{"compound": "monoclinic ordered WSe0.25Te1.75", "space_group": "No. 8", "system": "Te-site As (site 6 of 7), site fraction 1/14", "method": "rVV10", "remark": "doubtful", "computed largest E_g near the Fermi energy [eV]": 0.394}
{"compound": "monoclinic ordered ZrS0.5Se1.5", "space_group": "No. 8", "system": "neutral Se on the S site, 36-site supercell", "method": "PBE0@PBE", "computed largest E_g near the Fermi energy [eV]": 1.996, "computed E_gap (HOMO-LUMO) [eV]": 1.996}
{"compound": "monoclinic GeSi2N4", "space_group": "No. 6", "method": "HSE06", "computed largest E_g near the Fermi energy [eV]": 5.478, "computed E_gap (HOMO-LUMO) [eV]": 5.478}
{"compound": "hexagonal MoSSe", "space_group": "No. 187", "system": "with +2% equibiaxial strain applied parallel to (0001)", "method": "HSE06@PBE", "remark": "doubtful: the step to a band edge, which was taken from another method's bands, may not hold here", "computed largest E_g near the Fermi energy [eV]": 0.937, "computed E_gap (HOMO-LUMO) [eV]": 0.937, "expt.": "MoSSe (Janus 1H monolayer, P3m1): optical gap = 1.75 eV (monolayer, 77 K, photoluminescence)"}
{"compound": "trigonal ordered Mg0.5Zn0.5O", "space_group": "No. 156", "system": "O-site Br (site 6 of 6), site fraction 1/18", "method": "PBE", "computed largest E_g near the Fermi energy [eV]": 1.265, "computed E_gap (HOMO-LUMO) [eV]": 0.000, "expt.": "Mg0.5Zn0.5O (alloy): band gap = 4.5 eV (film, metastable solid solution)"}
{"compound": "rhombohedral MgZn4S4Se", "space_group": "No. 160", "method": "HSE06@PBE", "computed largest E_g near the Fermi energy [eV]": 2.718, "computed E_gap (HOMO-LUMO) [eV]": 2.718}
{"compound": "orthorhombic RbCdScN2", "space_group": "No. 25", "method": "HSE06", "computed largest E_g near the Fermi energy [eV]": 1.172, "computed E_gap (HOMO-LUMO) [eV]": 1.172}
{"compound": "AgMnPO4", "space_group": "P-1", "system": "Sn substituting for P (site 1 of 2), 1 in 4", "method": "HSEsol", "computed largest E_g near the Fermi energy [eV]": 1.573, "computed E_gap (HOMO-LUMO) [eV]": 1.573, "total magnetic moment per cell [μ_B]": 19, "maximum site-projected spin moment [μ_B]": 4.590}
{"compound": "monoclinic GeSn2N4", "space_group": "No. 6", "system": "Sn-site Al (site 1 of 4), 25% Al doping", "method": "PBE+D3(BJ)", "remark": "doubtful: the moment doesn't fit the electron count, so bands are partly filled on this k-mesh", "computed largest E_g near the Fermi energy [eV]": 0.735, "computed E_gap (HOMO-LUMO) [eV]": 0.000}
{"compound": "gamma-indium(II) selenide", "method": "HSE06", "computed largest E_g near the Fermi energy [eV]": 0.922, "computed E_gap (HOMO-LUMO) [eV]": 0.922, "expt.": "band gap = 1.32 eV (rhombohedral, indirect)"}
{"compound": "SrTiO3", "space_group": "P4/mmm", "system": "F substituting for O (site 2 of 2), under +1.5% of biaxial strain in the (001) plane, 1 in 18", "method": "PBE+U", "computed largest E_g near the Fermi energy [eV]": 2.415, "computed E_gap (HOMO-LUMO) [eV]": 0.000, "expt.": "undoped SrTiO3 (Pm-3m): band gap = 3.2 eV (298 K)"}
{"compound": "double perovskite strontium nickel molybdate", "space_group": "No. 87", "system": "O-site N (4-fold site), 16.7% N doping", "method": "PBE0", "computed largest E_g near the Fermi energy [eV]": 1.464, "computed E_gap (HOMO-LUMO) [eV]": 1.464, "total magnetic moment per cell [μ_B]": 1, "maximum site-projected spin moment [μ_B]": 0.967, "expt.": "Sr2NiMoO6 (I4/m): band gap = 2.1 eV (nanostructure, optical absorption)"}
{"compound": "monoclinic ZrO2", "space_group": "P21/c", "system": "neutral H interstitial, 24-atom cell", "method": "PBE", "computed largest E_g near the Fermi energy [eV]": 3.611, "computed E_gap (HOMO-LUMO) [eV]": 0.000, "expt.": "undoped ZrO2 (P21/c): band gap = 5.5 eV"}
{"compound": "Mn2PAsS6", "system": "neutral vacant Mn site in a sheet, 30-site supercell", "method": "PBE", "computed largest E_g near the Fermi energy [eV]": 0.241, "computed E_gap (HOMO-LUMO) [eV]": 0.000}
{"compound": "monoclinic ordered Ge0.5Si0.5O2", "space_group": "No. 5", "system": "neutral interstitial F, 36-site supercell", "method": "PBEsol0", "computed largest E_g near the Fermi energy [eV]": 3.736, "computed E_gap (HOMO-LUMO) [eV]": 3.211, "total magnetic moment per cell [μ_B]": 1, "maximum site-projected spin moment [μ_B]": 0.511}
{"compound": "InGaAl2O6", "space_group": "R3", "system": "neutral O interstitial, 40-atom cell", "method": "HSE06@PBE", "computed largest E_g near the Fermi energy [eV]": 4.572, "computed E_gap (HOMO-LUMO) [eV]": 4.572}